First-principles data

1. La4CaN4 [#87]: G0W0@r2SCAN τ_e at 2 eV (G₀W₀) 4.2 fs, inelastic mean free path of electrons at 2 eV from one-shot GW 0.8 nm, inelastic mean free path of electrons at 5 eV from one-shot GW 0.4 nm, G0W0 quasiparticle lifetime of holes 2 eV below the Fermi level 10.4 fs, G0W0 hole inelastic mean free path at 2 eV 2.28 nm
2. α-zinc metaphosphate [#15]: r²SCAN mean sound velocity (Debye average) 3.87 km/s, highest acoustic velocity v_max over all propagation directions 8.03 km/s, minimum acoustic velocity v_min over all propagation directions 2.91 km/s, longitudinal acoustic impedance of the polycrystalline aggregate 23.1 MRayl, Cahill minimum thermal conductivity κ_min at 300 K 1.23 W/m-K
3. orthorhombic zinc metasilicate pyroxene: r2SCANh magnetization M 0.00 μ_B/atom
4. Sb2TeSe2 [#160], temperature: 600, bands: hse06, doping: 19: Boltzmann transport at a constant relaxation time (r2SCAN's bands fitted to HSE06's, with spin-orbit coupling) p-type Seebeck coefficient S (10¹⁹ cm⁻³, 600 K, CRTA) 351 μV/K, hole conductivity effective mass at 600 K and a carrier concentration of 10¹⁹ cm⁻³ 0.29 mₑ, complexity factor at 600 K under 10¹⁹ cm⁻³ hole doping 4.5, (S²σ)_max for hole doping (CRTA, τ = 10 fs, T = 600 K) 53.2 μW/(cm K²), peak thermoelectric power factor (PF) for holes along the most favourable axis at 600 K with a constant relaxation time of 10 fs 58.0 μW/(cm K²), ratio of the maximum p-type power factor along the best axis to the worst-axis power factor at the same carrier concentration and 600 K 1.3
5. SnZr3O8(103) [#121]: r2SCAN+rVV10 surface energy per unit area 1.89 J/m²
6. Be4Te3Se [#115]: r2SCAN+rVV10 K_0 65 GPa
7. GaAuCa [#62]: GGA-PBEsol average volume per atom 20.7 A^3/atom [lab value: volume = 21.31 Å³/atom (diffraction)]
8. MgHg2Se3 [Imm2], (010) surface: r²SCAN ionization potential 6.02 eV
9. CdI2-type germanium disulfide: HSE06+D3 enthalpy of formation -0.31 eV/atom [lab value: GeS2 (P21/c): formation enthalpy = -125 kJ/mol (at 298 K, by fluorine bomb calorimetry)]
10. In2Zn3S6 [#146]: r2SCAN+rVV10 magnetization M 0.00 μ_B/atom
11. AgCdAlTe3 [I-42d]: r2SCAN+rVV10 average volume per atom 31.7 A^3/atom
12. Ru2Cd3O9 [#2]: r2SCAN with independent particles and HSE06's gap, where absorption reaches 1 per μm (remark: by direct transitions alone, 0.02 eV above the indirect gap) absorption onset (α = 1 μm⁻¹) 1.65 eV
13. Al2CuAgSe4 [#82]: r²SCAN average volume per atom 23.1 A^3/atom
14. pyrochlore Lu2Ti2O7 [Fd-3m]: HSE enthalpy of formation -3.45 eV/atom
15. SrSi6N8 [Imm2]: fully quasi-harmonic phonons in HSE06 (with r2SCAN's k-mesh correction) average linear thermal expansion coefficient at 300 K (HSE06, full QHA) 3.3 ×10⁻⁶ K⁻¹
16. Mn2TiO4 [Imma]: r2SCAN+U, with HSE06's ε∞ highest phonon frequency at Γ with the non-analytical term correction 732 cm-1, highest principal index of refraction 2.25
17. PdHF6 [#12]: r²SCAN mass per unit volume 3.67 g/cc, E_hull (compound itself excluded from the hull) 18 meV per atom, cohesive energy (E_coh) 2.71 eV/atom
18. Mg5OS4 [#119]: r²SCAN shear modulus 26 GPa, modulus of elasticity in tension 69 GPa
19. Ga4Y4O11 [#1]: Boltzmann equation in r2SCAN fractional contribution of intermode tunnelling to κ_ph at T = 300 K from the phonon Boltzmann equation in r2SCAN 23.64 %, ratio of maximum to minimum directional lattice thermal conductivity at 300 K from the Boltzmann transport equation with the r2SCAN functional 1.22, 300 K lattice thermal conductivity (LTC) in the lowest-κ direction from r2SCAN Boltzmann transport calculations 2.86 W/m-K, mean relative spectral width of the phonon modes at 300 K from Boltzmann transport theory at the r²SCAN level 3.31 %, Tr(κ_L)/3 at 300 K from DFT (r2SCAN) and the Boltzmann transport equation 3.11 W/m-K
20. ZnBeSi2As4 [#82]: r2SCAN with spin-orbit coupling E_inv (r2SCAN, negative for inverted bands) 1.35 eV
21. Ni3La7 [#186]: r²SCAN magnetization M 0.00 μ_B/atom
22. CdHoCsTe3 [#63]: Boltzmann equation in r2SCAN+rVV10 fractional contribution of intermode tunnelling to κ_ph at T = 300 K from the phonon Boltzmann equation in r2SCAN 6.76 %, r2SCAN+rVV10 anisotropy ratio (max/min) of the lattice thermal conductivity at 300 K 3.49, minimum over directions of the lattice thermal conductivity (LTC) at 300 K using r²SCAN with a dispersion correction 0.46 W/m-K, mode-averaged phonon linewidth normalized by frequency at 300 K in r2SCAN with van der Waals corrections 2.1 %, Tr(κ_L)/3 at 300 K from DFT (r2SCAN) and the Boltzmann transport equation 1.08 W/m-K
23. wolframite-type magnesium tungstate: MPB, on r2SCAN with the gap of HSE06 short-wavelength limit of anomalous group-velocity dispersion in a waveguide 606 nm
24. Sr2Na3Cl7 [#8], without spin polarization: r2SCAN+rVV10 mass per unit volume 2.79 g/cc, cohesive energy (E_coh) 3.89 eV/atom
25. chalcopyrite copper aluminum ditelluride: B3LYP, of the electrons alone, at long wavelengths birefringence Δn 0.001, refractive index 2.750 [lab value: refractive index = 3.3 (chalcopyrite)]
26. Nd2Pr3N4 [#164]: r²SCAN median-to-maximum ratio of the plasma frequencies along the three principal axes 1, planar-surface α_s 62 %, visible light transmittance of a film 10 nm thick 69 %, −ε_1/ε_2 at 633 nm 0.00, reflectance (633 nm) 16 %, absolute reflectance anisotropy between polarizations at 633 nm 4 points
27. Zr2S3 [#12]: r2SCAN, for the best-conducting or the mean polarisation (remark: above a zero of ε1 at 2.23 eV that is too damped to count) lowest plasmon energy for the most conductive or the average polarisation 20.00 eV
28. Sb3Te2S2 [C2/m], (10-1) surface: r2SCAN+rVV10 work function 4.29 eV
29. Zn2SeS [P-4m2]: Boltzmann equation in r2SCAN fractional contribution of intermode tunnelling to κ_ph at T = 300 K from the phonon Boltzmann equation in r2SCAN 0.40 %, ratio of maximum to minimum directional lattice thermal conductivity at 300 K from the Boltzmann transport equation with the r2SCAN functional 1.13, 300 K lattice thermal conductivity (LTC) in the lowest-κ direction from r2SCAN Boltzmann transport calculations 17.62 W/m-K, mean relative spectral width of the phonon modes at 300 K from Boltzmann transport theory at the r²SCAN level 1.36 %, Tr(κ_L)/3 at 300 K from DFT (r2SCAN) and the Boltzmann transport equation 19.17 W/m-K
30. BaYCu10 [Pmmm]: r²SCAN enthalpy of formation -0.07 eV/atom
31. Co2ScSi2 [#139]: r²SCAN enthalpy of formation -0.72 eV/atom
32. Ca5PN5 [#57]: r²SCAN enthalpy of formation -1.19 eV/atom